rhombohedral GeHfO₃ (R3m) | r²SCAN+D3(BJ) | theoretical smallest direct gap 4.072 eV
NaAlSe2 (C2/m), (001) surface, 5.6 Å film | DFT-PBEsol | theoretical smallest direct gap 2.258 eV
GaMoO4F (P4/nmm), (100) surface, 16.9 Å film | DFT-HSE06 | theoretical smallest direct gap 4.554 eV
ε-InSe (P-6m2), sheet, 2 layers | optB88-vdW | theoretical smallest direct gap 1.070 eV [experiment: InSe (P-6m2): optical gap = 2.84 eV (film, 1 layer, 300 K, photoluminescence)]